Simulation summary

crystal & space group & system & theory & remark & result & observed \\
\hline
ScCu3In2O6 & C2/m & - & DFT-PBE & doubtful: it includes the strain energy of another functional's geometry & energy of formation -1.5 eV/atom & - \\
Mn$_{3}$HgSTe$_{3}$ & P3m1, No. 156 & - & DFT-PBEsol & doubtful & density of states within about 0.2 eV of the Fermi level 0.369 states/eV per atom & - \\
rhombohedral CrCl$_{3}$ & - & - & rVV10 & - & computed band gap 1.7 eV & optical gap 1.76 eV (single crystal, low-temperature absorbance) \\
TiHf$_{2}$NbO$_{8}$ & Cmm2, No. 35 & - & DFT (LDA) & doubtful & density of states within about 0.4 eV of the Fermi level 0.352 states/eV per atom; spin polarisation near the Fermi level 35.98 % & - \\
AgCrS$_{2}$ & R3m, No. 160 & uniaxially strained by -2% along [0001] & PBE+U & - & net moment 0.8 μB/atom & - \\
zinc-blende GaAs & F-43m & at 4 GPa & r2SCAN+D3(BJ) & - & volume 22 Å³/atom & GaAs (F-43m) at ambient pressure: volume 22.59 Å³/atom (diffraction) \\
BaBiO$_{2}$Cl & Cmcm, No. 63 & biaxially strained by -2% in the (001) plane & PET-OMat-S (machine-learned potential) & - & volume 22 Å³/atom & - \\
CdO & Pmn21 & on the lattice of SnO & r2SCAN+D3(BJ) & - & computed band gap 0.0 eV & unstrained CdO (rock-salt, Fm-3m): band gap 0.8 eV (298 K, indirect) \\
GeSi$_{2}$O$_{6}$ & C222, No. 21 & - & PBE0@PBE & - & computed band gap 7.3 eV & - \\
RbTi2PCl6 & P4/mmm & - & DFT-PBEsol & doubtful & net moment 0.6 μB/atom & - \\
rock-salt PbSe & Fm-3m & - & DFT-PBEsol & - & volume 28 Å³/atom & volume 28.45 Å³/atom (120 K, diffraction) \\
Mg$_{6}$ZnO$_{7}$ & C2/m, No. 12 & biaxially strained by -0.5% in the (100) plane & DFT-PBEsol & - & mean electron mass 0.34 m_e & - \\
TiNbVN3 & C2/m & - & revTPSS & doubtful: it includes the strain energy of another functional's geometry & energy relative to the Imm2 order -2.623 meV/atom & - \\
InAlAsBi & Pmm2, No. 25 & under +1.2% shear between [010] and [001] & RPBE & - & energy relative to the unstrained cell 0.408 meV/atom; shear stress 0.334 GPa & - \\
RuCuAl$_{4}$ & P4/nmm, No. 129 & biaxially strained by +1% in the (001) plane & PW91 & - & density of states within about 0.4 eV of the Fermi level 0.427 states/eV per atom; energy relative to the unstrained cell 1.564 meV/atom; mean in-plane stress, positive in tension 1.618 GPa & - \\
GaInN2 & R-3m & on the lattice of ScInN2 & DFT-PBEsol & doubtful & density of states within about 0.2 eV of the Fermi level 0.051 states/eV per atom & - \\
Ca$_{2}$Bi$_{2}$Se$_{5}$ & P$\bar{3}$m1, No. 164 & keeping the Pb$_{2}$Bi$_{2}$Se$_{5}$ lattice & r2SCAN+rVV10 & - & mean electron mass 0.25 m_e & - \\
Zn₂AsBr & P3m1 & - & PET-OMat-S (machine-learned potential) & - & bulk modulus 18 GPa & - \\
In$_{6}$Se$_{5}$S & - & two-dimensional crystal, uniaxial strain ε$_{xx}$ = -2%, x ∥ shortest lattice vector & PBE+D3(BJ) & - & mean electron mass 0.19 m_e & - \\
LaIn$_{6}$ & P4/nbm, No. 125 & - & PBE+D3(BJ) & - & computed band gap 0.0 eV & - \\
Bi$_{2}$Te$_{3}$ & R$\bar{3}$m, No. 166 & - & PBE+D3(BJ) & - & lattice constant a 4.383 Å; lattice constant c 30.14 Å; density 7.955 g/cm³; mean distance to the nearest neighbour 3.103 Å & a = 4.384, c = 30.487 Å (rhombohedral tetradymite), density 7.73 g/cm³ (tetradymite) \\
SnGeTiSiO8 & Imm2 & - & DFT-PBEsol & - & hole mass (harmonic mean over directions) 1.552 m_e; shear modulus (Hill average) 121.4 GPa; Young's modulus (Hill average) 310.2 GPa; Poisson's ratio (Hill average) 0.277; longitudinal speed of sound in a polycrystal 8.457 km/s & - \\
B2 RuAl & Pm$\bar{3}$m, No. 221 & uniaxially strained by +2% along [111] & DFT-PBE & - & volume 14 Å³/atom & unstrained RuAl (Pm-3m): volume 13.39 Å³/atom (diffraction) \\
HgCdTe$_{2}$ & P$\bar{4}$m2, No. 115 & - & DFT-PBE & - & lattice constant a 4.684 Å; lattice constant c 6.618 Å; density 6.498 g/cm³; mean distance to the nearest neighbour 2.863 Å & - \\